## alpha-lead fluoride [Pnma, No. 62]
PET-OMAD-S (machine-learned potential) results
volume per atom: 15.8 Å³/atom
experimental value: volume 16.01 Å³/atom (diffraction)

## NaInS2 [C2]
PET-MAD-S 1.6 (machine-learned potential) results
volume per atom: 23.0 Å³/atom
experimental value: NaInS2 (R-3m): volume 20.76 Å³/atom (diffraction)

## strontium zinc oxide [R-3m, No. 166]
SCAN+rVV10 results
volume per atom: 18.6 Å³/atom
experimental value: SrZnO2 (Pnma): volume 13.90 Å³/atom (diffraction)

## 3R-copper gallium oxide, -0.8% uniaxial strain along [0001]
DFT (LDA) results
remark: without LO-TO splitting
maximum zone-center phonon frequency (no LO-TO splitting): 745 cm^-1
experimental value: unstrained CuGaO2 (rhombohedral delafossite, R-3m): highest zone-centre phonon 729 cm⁻¹ (Raman spectroscopy)

## RbPtO6I [P312, No. 149], +1.6% biaxial strain in the (11-20) plane, other dimensions held
DFT-r2SCAN results
remark: without LO-TO splitting
maximum zone-center phonon frequency (no LO-TO splitting): 657 cm^-1

## HfZr2AlC4 [Pmmm, No. 47]
r2SCAN-L results
density of states within about 0.2 eV of the Fermi energy: 0.404 states/eV per atom

## KIrS2 [R3m, No. 160]
DFT-PBEsol results
theoretical Eg: 1.12 eV

## Ba4Pt [P2/m]
DFT-r2SCAN results
density of states within about 0.2 eV of the Fermi energy: 0.783 states/eV per atom
Hill shear modulus: 4.70 GPa
Hill Young's modulus EH: 12.36 GPa
polycrystalline Poisson's ratio ν (Hill average): 0.313
polycrystalline longitudinal sound velocity: 1.960 km/s
S-wave velocity of the polycrystalline material: 1.022 km/s

## SrPt2In2 [I4/mmm, No. 139]
DFT-r2SCAN results
formation enthalpy: -0.80 eV atom⁻¹

## Hf2NbAl [P4/mmm, No. 123], on the lattice of Hf2ZrAl
DFT-r2SCAN results
basal-plane resistivity scaling figure of merit (ρ0λ): 15.33 10⁻¹⁶ Ω m²
ρ0λ along c: 10.12 10⁻¹⁶ Ω m²

## K2SrSnS4 [I-42m, No. 121], -3% biaxial strain in the (001) plane
DFT-r2SCAN results
low-frequency dielectric constant: 9.0

## ordered LaCl1.5I1.5 [P-6, No. 174]
DFT-PBEsol results
formation enthalpy: -2.13 eV atom⁻¹

## Cr2Ta2C3 [C2/m, No. 12], +3% biaxial strain in the (010) plane
DFT-r2SCAN results
lowest ω_opt(Γ) (< 0 if imaginary): 114.0 cm^-1

## SrNiLiGa [R3m, No. 160]
DFT-r2SCAN results
volume per atom: 20.8 Å³/atom

## In3NAsSb [P3m1, No. 156]
DFT-PBEsol results
density of states within about 0.2 eV of the Fermi energy: 0.189 states/eV per atom
ħω_p (directional average): 2.151 eV
ab-plane unscreened plasma frequency: 2.467 eV
product of resistivity and electron mean free path, averaged over directions: 60.98 10⁻¹⁶ Ω m²
basal-plane resistivity scaling figure of merit (ρ0λ): 48.15 10⁻¹⁶ Ω m²

## ScPdSn [F-43m], on the lattice of ScNiSn
MS2 results
density of states within about 0.2 eV of the Fermi energy: 0.829 states/eV per atom
mean Fermi velocity ⟨vF⟩: 3.765 10⁵ m/s

## TiRh3 [Pm-3m, No. 221], +3% uniaxial strain along [111], other dimensions held
HSE03 results
theoretical Eg: 0.00 eV
experimental value: unstrained TiRh3 (Pm-3m): band gap 0 eV (a metal, no gap)

## Y6AlSnC2 [Fm-3m]
r2SCAN+SOC results
theoretical Eg: 0.00 eV

## BaMgAg2Al [I-4m2]
DFT-HSE06 results
volume per atom: 25.6 Å³/atom

## AgPd5Al4 [P4/mmm]
vdW-DF3-opt1 results
density of states within about 0.2 eV of the Fermi energy: 0.322 states/eV per atom

## IrRu [Pm-3m, No. 221]
DFT-PBEsol results
formation enthalpy: 0.65 eV atom⁻¹

## Cu8Ag [I4/mmm, No. 139]
optPBE-vdW results
formation enthalpy: 0.04 eV atom⁻¹

## Ta3Fe3Ni3Al2Ga [Imm2, No. 44]
optB86b-vdW results
theoretical Eg: 0.00 eV

## PbGeTe4 [I422, No. 97], +0.5% biaxial strain in the (001) plane
r2SCAN+SOC results
volume per atom: 31.5 Å³/atom

## TiRu2RhAl2 [P4mm, No. 99]
PET-OMat-S (machine-learned potential) results
Hill shear modulus: 99.91 GPa
Hill Young's modulus EH: 255.8 GPa
elastic stiffness c11: 334.2 GPa
elastic stiffness c12: 129.1 GPa
elastic stiffness c13: 117.6 GPa
elastic stiffness c33: 349.1 GPa

## Sc4BiSb3 [Cmmm]
AM05 results
volume per atom: 24.9 Å³/atom

## ordered Mg0.8Cd0.2O [C2/m, No. 12]
DFT-HSE06 results
theoretical min. direct gap: 4.835 eV

## Ca2AuO2Br [R-3m]
BEEF-vdW results
lowest ω_opt(Γ) (< 0 if imaginary): 67.21 cm^-1

## TaCoGe [F-43m, No. 216]
DFT (LDA) results
mean clamped-ion dielectric constant: 19.80
n_avg (long-wavelength limit, mean over directions): 4.450
linear birefringence (e-ray index minus o-ray index): 0.000

## LiBeAs [P6_3/mmc, No. 194]
DFT-PBEsol results
remark: without LO-TO splitting
maximum zone-center phonon frequency (no LO-TO splitting): 616 cm^-1

## Hf4CoAg [P4/mmm, No. 123]
DFT-r2SCAN results
density of states within about 0.4 eV of the Fermi energy: 0.621 states/eV per atom
spin polarization P close to the Fermi level: -3.93 %
largest local magnetic moment (spin contribution): 1.406 μ_B

## Ta2NiIrPt2Zn2 [C222, No. 21], +1.6% biaxial strain in the (001) plane
DFT-HSE06 results
volume per atom: 14.9 Å³/atom